Computed values

Task: estimate the DFT-r2SCAN result for ZnAu2Sn [No. 225].
Answer: density 12.68 g/cm³, mean distance to the nearest neighbour 2.907 Å, lattice constant a 6.715 Å and mean distance from the Zn site to its 8 nearest neighbours 2.907 Å

Task: estimate the DFT-r2SCAN result for CsYS2 [No. 194].
Answer: density 4.078 g/cm³, mean distance to the nearest neighbour 2.953 Å, lattice constant a 4.087 Å, lattice constant c 16.10 Å and mean distance from the Cs site to its 6 nearest neighbours 3.482 Å

Q: What does DFT-r2SCAN give for Nb3Pt2 [No. 139]?
A: The density is 13.38 g/cm³, the mean distance to the nearest neighbour is 2.804 Å, the lattice constant a is 2.804 Å, the lattice constant c is 21.12 Å and the mean distance from the Pt site to its 12 nearest neighbours is 2.840 Å.

Task: estimate the DFT-r2SCAN result for Pt4Al3GaGe4 [P-43m].
Answer: density 9.681 g/cm³, mean distance to the nearest neighbour 2.561 Å, lattice constant a 5.939 Å, mean distance from Ga to its 4 nearest neighbours 2.605 Å and mean distance from Al to its 4 nearest neighbours 2.561 Å

Task: estimate the DFT-PBEsol result for Sn2AsS [No. 166].
Answer: density 6.136 g/cm³, mean distance to the nearest neighbour 2.850 Å, lattice constant a 4.023 Å, lattice constant c 19.95 Å and mean distance from the S site to its 6 nearest neighbours 2.870 Å

Task: estimate the DFT-r2SCAN result for TaSi5C6 [No. 156].
Answer: density 4.944 g/cm³, mean distance to the nearest neighbour 1.908 Å, lattice constant a 3.127 Å, lattice constant c 15.60 Å and mean distance from the Ta site to its 4 nearest neighbours 2.064 Å

Q: What does DFT-r2SCAN give for Ba5Sb3P [No. 36]?
A: The density is 5.031 g/cm³, the mean distance to the nearest neighbour is 3.286 Å, the lattice constant a is 17.72 Å, the lattice constant b is 8.960 Å, the lattice constant c is 9.005 Å and the mean distance from P to its nearest neighbour is 2.638 Å.

Experiment gives YB2C2 (P4/mbm) a = 5.351, c = 3.561 Å (powder X-ray diffraction).
Task: estimate the DFT-r2SCAN result for YB2C2 [P4/mbm].
Answer: density 4.378 g/cm³, mean distance to the nearest neighbour 1.752 Å, lattice constant a 5.333 Å, lattice constant c 3.589 Å and mean distance from the Y site to its 16 nearest neighbours 2.713 Å

Q: What does DFT-r2SCAN give for HfMo2N [No. 65]?
A: The density is 10.99 g/cm³, the mean distance to the nearest neighbour is 2.143 Å, the lattice constant a is 4.498 Å, the lattice constant b is 8.276 Å, the lattice constant c is 3.121 Å and the mean distance from the Mo site to its 2 nearest neighbours is 2.108 Å.

Q: What does DFT-r2SCAN give for TiMoPtNi [No. 47]?
A: The density is 11.76 g/cm³, the mean distance to the nearest neighbour is 2.667 Å, the lattice constant a is 3.679 Å, the lattice constant b is 3.862 Å, the lattice constant c is 3.950 Å and the mean distance from the Ti site to its 12 nearest neighbours is 2.710 Å.

Q: What does DFT-r2SCAN give for W2Nb2Ge3Si5 [No. 99]?
A: The density is 8.645 g/cm³, the mean distance to the nearest neighbour is 2.656 Å, the lattice constant a is 4.641 Å, the lattice constant c is 8.130 Å and the mean distance from the Nb site to its 10 nearest neighbours is 2.701 Å.

Q: What does DFT-r2SCAN give for 2H delafossite AuAlO2?
A: The density is 9.550 g/cm³, the mean distance to the nearest neighbour is 1.969 Å, the lattice constant a is 2.900 Å, the lattice constant c is 12.22 Å and the mean distance from the Al site to its 6 nearest neighbours is 1.921 Å.

Task: estimate the DFT-r2SCAN result for K4AgCl5 [No. 166].
Answer: density 2.561 g/cm³, mean distance to the nearest neighbour 3.037 Å, lattice constant a 4.339 Å, lattice constant c 52.69 Å and mean distance from the K site to its 6 nearest neighbours 3.117 Å

Task: estimate the DFT-PBEsol result for AgAlC4P2N2 [No. 35].
Answer: density 1.674 g/cm³, mean distance to the nearest neighbour 1.496 Å, lattice constant a 8.537 Å, lattice constant b 9.809 Å, lattice constant c 6.463 Å and mean distance from the Al site to its 4 nearest neighbours 1.967 Å

Task: estimate the DFT-r2SCAN result for CdZn3Te4 [No. 38].
Answer: density 5.631 g/cm³, mean distance to the nearest neighbour 2.671 Å, lattice constant a 4.395 Å, lattice constant b 8.811 Å, lattice constant c 12.47 Å and mean distance from Te to its 4 nearest neighbours 2.698 Å

Task: estimate the DFT-r2SCAN result for GaAlPN [No. 25].
Answer: density 3.891 g/cm³, mean distance to the nearest neighbour 2.066 Å, lattice constant a 3.485 Å, lattice constant b 3.540 Å, lattice constant c 4.902 Å and mean distance from the N site to its 4 nearest neighbours 2.017 Å

Task: estimate the DFT-r2SCAN result for La2YLuPSbBi2 [No. 6].
Answer: density 7.418 g/cm³, mean distance to the nearest neighbour 3.078 Å, lattice constant a 7.731 Å, lattice constant b 4.416 Å, lattice constant c 7.754 Å and β of the conventional cell 109.8 °

Task: estimate the DFT-r2SCAN result for HfTiHg [No. 129].
Answer: density 11.88 g/cm³, mean distance to the nearest neighbour 2.891 Å, lattice constant a 3.529 Å, lattice constant c 9.586 Å and mean distance from the Hg site to its 14 nearest neighbours 3.208 Å

Q: What does DFT-r2SCAN give for La2SeSF2 [No. 44]?
A: The density is 5.713 g/cm³, the mean distance to the nearest neighbour is 2.654 Å, the mean distance from S to its 12 nearest neighbours is 3.164 Å and the mean distance from Se to its 12 nearest neighbours is 3.174 Å.

Q: What does DFT-r2SCAN give for GaB3Sb4 [No. 25]?
A: The density is 5.979 g/cm³, the mean distance to the nearest neighbour is 2.329 Å, the lattice constant a is 3.844 Å, the lattice constant b is 7.758 Å, the lattice constant c is 5.487 Å and the mean distance from B to its 4 nearest neighbours is 2.314 Å.

In the lab, Ta2Ni (I4/mcm) shows a = 6.197, c = 4.86 Å (diffraction).
Task: estimate the DFT-r2SCAN result for CuAl2-type Ta2Ni.
Answer: density 15.07 g/cm³, mean distance to the nearest neighbour 2.556 Å, lattice constant a 6.189 Å, lattice constant c 4.841 Å and mean distance from Ta to its 15 nearest neighbours 2.982 Å

Task: estimate the DFT-r2SCAN result for Ta2W3Mn [No. 166].
Answer: density 16.26 g/cm³, mean distance to the nearest neighbour 2.743 Å, lattice constant a 5.187 Å, lattice constant c 12.73 Å and mean distance from the W site to its 6 nearest neighbours 2.595 Å

Task: estimate the DFT-PBEsol result for SnMo2CGe2 [No. 119].
Answer: density 6.830 g/cm³, mean distance to the nearest neighbour 2.283 Å, lattice constant a 3.331 Å, lattice constant c 20.51 Å and mean distance from the Mo site to its 2 nearest neighbours 1.950 Å

Q: What does DFT-r2SCAN give for Ca2ZnSSe2 [No. 36]?
A: The density is 3.360 g/cm³, the mean distance to the nearest neighbour is 2.504 Å, the lattice constant a is 14.03 Å, the lattice constant b is 7.889 Å, the lattice constant c is 5.993 Å and the mean distance from the Ca site to its 4 nearest neighbours is 2.864 Å.

Task: estimate the DFT-HSE06 result for Cs2ZnSnCl6 [No. 225].
Answer: density 3.687 g/cm³, mean distance to the nearest neighbour 2.777 Å, lattice constant a 10.61 Å and mean distance from the Zn site to its 6 nearest neighbours 2.494 Å

Task: estimate the DFT-r2SCAN result for RbKGaF5 [Pmmm].
Answer: density 3.382 g/cm³, mean distance to the nearest neighbour 2.135 Å, lattice constant a 3.880 Å, lattice constant b 5.894 Å, lattice constant c 6.211 Å and mean distance from the Ga site to its 6 nearest neighbours 1.892 Å

Task: estimate the DFT-r2SCAN result for ZrCuIn [No. 194].
Answer: density 8.150 g/cm³, mean distance to the nearest neighbour 2.769 Å, lattice constant a 4.623 Å, lattice constant c 5.936 Å and mean distance from the Cu site to its 11 nearest neighbours 2.933 Å

Task: estimate the DFT-r2SCAN result for Lu4NO3 [No. 221].
Answer: density 12.33 g/cm³, mean distance to the nearest neighbour 2.341 Å, lattice constant a 4.682 Å and mean distance from the Lu site to its 6 nearest neighbours 2.341 Å

Task: estimate the DFT-r2SCAN result for La4YLiS8 [No. 82].
Answer: density 4.660 g/cm³, mean distance to the nearest neighbour 2.829 Å, lattice constant a 8.609 Å, lattice constant c 8.730 Å, mean distance from La to its 8 nearest neighbours 3.008 Å and mean distance from Y to its 8 nearest neighbours 2.929 Å

Q: What does DFT-r2SCAN give for MoAgPt [No. 107]?
A: The density is 13.93 g/cm³, the mean distance to the nearest neighbour is 2.725 Å, the lattice constant a is 2.774 Å, the lattice constant c is 12.36 Å and the mean distance from the Ag site to its 12 nearest neighbours is 2.871 Å.

Task: estimate the DFT-r2SCAN result for HfZrP2S2 [No. 44].
Answer: density 6.115 g/cm³, mean distance to the nearest neighbour 2.473 Å, lattice constant a 3.561 Å, lattice constant b 4.895 Å, lattice constant c 12.33 Å and mean distance from the P site to its 6 nearest neighbours 2.662 Å

Q: What does DFT-r2SCAN give for In4AlAs3Sb2 [No. 8]?
A: The density is 5.334 g/cm³, the mean distance to the nearest neighbour is 2.620 Å, the lattice constant a is 14.56 Å, the lattice constant b is 4.378 Å, the lattice constant c is 10.71 Å and the β of the conventional cell is 119.5 °.